| Crystal | Space group | System | experiment | Method | Volume [Å^3/atom] |
|---|---|---|---|---|---|
| MgCu2-type LaAl₂ | - | - | - | PET-OMAD-S (machine-learned potential) | 21.6 |
| Sr2CuO3 | Immm | -1.5% uniaxial strain along [010] | unstrained Sr2CuO3 (Immm): volume 14.54 Å³/atom (diffraction) | r2SCAN | 14.5 |
| ordered Cd₀.₅Zn₀.₅S₀.₅Se₀.₅ | P3m1 | - | - | PBEsol | 23.8 |
| CoFe | C2/m | +4.5% strain applied along the [010] axis | unstrained CoFe (Pm-3m): volume 11.66 Å³/atom (diffraction) | PBE | 11.6 |
| Sr2TiNbO6 | P4/mmm | -1.6% biaxial strain in the (110) plane | - | PBEsol | 12.2 |
| Ni₂RhCo | Fm-3m | - | - | PBEsol | 11.5 |
| ordered W₀.₇₅Mo₀.₂₅ | P2/m | - | - | revTPSS | 15.8 |
| ordered PbSe₀.₅Te₀.₅ | P2/m | ordered, space group P2/m | - | PBE | 32.7 |
| ordered Ta₀.₅Nb₂.₅CN₂ | C2/m | -1.6% (010) biaxial strain | - | PET-OMAD-S (machine-learned potential) | 10.5 |
| Cd4SSe2Te | P3m1 | -2% biaxial strain in the (0001) plane | - | PBEsol | 28.1 |
| cubic perovskite CaSnO₃ | - | - | volume 10.97 Å³/atom (diffraction) | revTPSS | 13.4 |
| SbB3N2P2 | Pm | at 20 GPa | - | PBE | 9.9 |
| Hf₂TiVO₈ | Cm | - | - | PBEsol | 13.0 |
| WMoS4 | P-6m2 | +2% biaxial strain in the (0001) plane | - | LDA | 17.6 |
| LaPt3Ga2 | P6/mmm | +3% biaxial strain in the (0001) plane | - | MACE-MPA-0 (machine-learned potential) | 19.3 |
| ordered GeS₀.₂₅Se₀.₇₅ | Pm | +3.6% (001) biaxial strain | - | rev-vdW-DF2 | 24.1 |